{"compound": "NbTi3O8", "space_group": "C2/m, no. 12", "method": "revTPSS", "maximum site-projected spin moment [Bohr magnetons]": 0.211}
{"compound": "CrNiSe2", "space_group": "P-3m1, no. 164", "system": "under 2.5 GPa", "method": "HSE", "maximum site-projected spin moment [Bohr magnetons]": 3.204}
{"compound": "Ca2LaRuO6", "space_group": "R-3, no. 148", "system": "cell parameters taken from Sr2LaRuO6", "method": "GGA-PBE", "maximum site-projected spin moment [Bohr magnetons]": 1.581}
{"compound": "Bi2FeAlO6", "space_group": "P4/mmm, no. 123", "system": "under 6 GPa", "method": "r²SCAN", "remark": "doubtful", "maximum site-projected spin moment [Bohr magnetons]": 2.034}
{"compound": "MgMn3Se4", "space_group": "P-4m2", "method": "r²SCAN", "maximum site-projected spin moment [Bohr magnetons]": 4.169}
{"compound": "chromium thiophosphate (CrPS4)", "system": "2D slab", "method": "HSE", "maximum site-projected spin moment [Bohr magnetons]": 2.854}
{"compound": "CdMnSe2", "space_group": "Cm, no. 8", "system": "+0.75% uniaxial strain parallel to [001]", "method": "r²SCAN", "maximum site-projected spin moment [Bohr magnetons]": 4.229}
{"compound": "AgCrSSe", "space_group": "R3m, no. 160", "system": "+1.5% uniaxial strain parallel to [0001]", "method": "LDA", "maximum site-projected spin moment [Bohr magnetons]": 3.171}
{"compound": "Na5Cr2Ni4O12", "space_group": "P-1", "method": "PBE+U", "maximum site-projected spin moment [Bohr magnetons]": 2.260}
{"compound": "Gd3Ni8Sb4", "space_group": "Fm-3m, no. 225", "method": "PBE+U", "maximum site-projected spin moment [Bohr magnetons]": 6.910}
{"compound": "Sr3FeNiO6", "space_group": "R-3c, no. 167", "method": "PBE+U", "maximum site-projected spin moment [Bohr magnetons]": 4.230}
{"compound": "Li2Ni3C2", "space_group": "Pbam, no. 55", "method": "GGA-PBE", "maximum site-projected spin moment [Bohr magnetons]": 0.000}
{"compound": "BaCa2Mn2O7", "space_group": "Cmcm, no. 63", "method": "r²SCAN", "maximum site-projected spin moment [Bohr magnetons]": 2.770}
{"compound": "vanadium ditelluride (VTe2)", "system": "2D slab, cell parameters taken from MoTe2", "method": "GGA-PBEsol", "maximum site-projected spin moment [Bohr magnetons]": 0.873}
{"compound": "TaW2Fe9", "space_group": "R-3m, no. 166", "method": "GGA-PBE", "maximum site-projected spin moment [Bohr magnetons]": 0.970}
{"compound": "NiTiCl6", "space_group": "R3, no. 146", "system": "(0001)-plane biaxial strain: +3%", "method": "rev-vdW-DF2", "maximum site-projected spin moment [Bohr magnetons]": 1.400, "energy relative to the unstrained structure [meV/atom]": 6.163, "average in-plane stress (tensile positive) [GPa]": 1.772}
{"compound": "α-manganese telluride", "method": "HSE", "maximum site-projected spin moment [Bohr magnetons]": 4.396, "measured": "ordered moment 5 μB (NiAs type, for Mn)"}
{"compound": "Cs2FeGe2O6", "space_group": "C2221", "method": "PBE+U", "maximum site-projected spin moment [Bohr magnetons]": 3.710}
{"compound": "ScBi2FeO6", "space_group": "R3", "system": "+2% biaxial strain in the (0001) plane, other dimensions held", "method": "GGA-PBEsol", "remark": "not the ground state", "maximum site-projected spin moment [Bohr magnetons]": 3.690, "energy relative to the unstrained structure [meV/atom]": 10.13, "average in-plane stress (tensile positive) [GPa]": 5.912}
{"compound": "Cs4RuPtF12", "space_group": "P-3m1, no. 164", "method": "r²SCAN", "maximum site-projected spin moment [Bohr magnetons]": 1.199}
{"compound": "double perovskite Ba2MnMoO6", "space_group": "Fm-3m", "method": "PBE+U", "maximum site-projected spin moment [Bohr magnetons]": 4.580, "measured": "ordered moment 3.87 μB (for Mn, 1.5 K, neutron powder diffraction)"}
{"compound": "EuClI", "space_group": "Pnma, no. 62", "method": "PBE+U", "maximum site-projected spin moment [Bohr magnetons]": 6.740}
{"compound": "NaNiTaO4", "space_group": "P4322", "method": "r²SCAN", "maximum site-projected spin moment [Bohr magnetons]": 1.690}
{"compound": "PVO4", "space_group": "Cmmm, no. 65", "method": "HSE03", "maximum site-projected spin moment [Bohr magnetons]": 1.390, "measured": "PVO4 (Cmcm): ordered moment 0.8 μB (for V, at 2 K, by neutron diffraction, on a powder)"}
{"compound": "spinel Sc2MnSe4", "system": "-1.5% uniaxial strain parallel to [001]", "method": "GGA-PBEsol", "maximum site-projected spin moment [Bohr magnetons]": 4.047, "energy relative to the unstrained structure [meV/atom]": 0.625, "σ (uniaxial, tension positive) [GPa]": -0.529, "measured": "unstrained Sc2MnSe4 (Fd-3m): ordered moment 3.57 μB (for Mn, 1.25 K, neutron powder diffraction)"}
{"compound": "LiFe3Co2O8", "space_group": "R3m, no. 160", "method": "PBE+U", "maximum site-projected spin moment [Bohr magnetons]": 4.220}
{"compound": "VF2", "space_group": "P42/mnm", "system": "+1% biaxial strain in the (001) plane", "method": "WC+U", "maximum site-projected spin moment [Bohr magnetons]": 2.476}
{"compound": "Sn2FeNbO6", "space_group": "P4/mmm, no. 123", "method": "HSEsol", "maximum site-projected spin moment [Bohr magnetons]": 4.233}
{"compound": "manganese phosphorus trisulfide (MnPS3)", "space_group": "C2/m, no. 12", "system": "(001)-plane biaxial strain: +1%", "method": "LDA", "maximum site-projected spin moment [Bohr magnetons]": 3.874, "energy relative to the unstrained structure [meV/atom]": 1.353, "average in-plane stress (tensile positive) [GPa]": 1.436, "measured": "unstrained MnPS3 (monoclinic layered, antiferromagnetic, C2/m): ordered moment 4.43 μB (for Mn, neutron powder diffraction)"}
{"compound": "CaFeH3", "space_group": "Pm-3m, no. 221", "method": "GGA-PBE", "maximum site-projected spin moment [Bohr magnetons]": 1.073}
{"compound": "cobalt trifluoride (CoF3)", "space_group": "Pm-3m, no. 221", "method": "r²SCAN", "maximum site-projected spin moment [Bohr magnetons]": 3.277, "measured": "CoF3 (rhombohedral VF3 type, R-3c): ordered moment 4.4 μB (for Co, neutron diffraction)"}
{"compound": "ordered Ba0.5Sr0.5RuO3", "space_group": "P4/mmm, no. 123", "method": "GGA-PBE", "remark": "doubtful", "maximum site-projected spin moment [Bohr magnetons]": 1.271}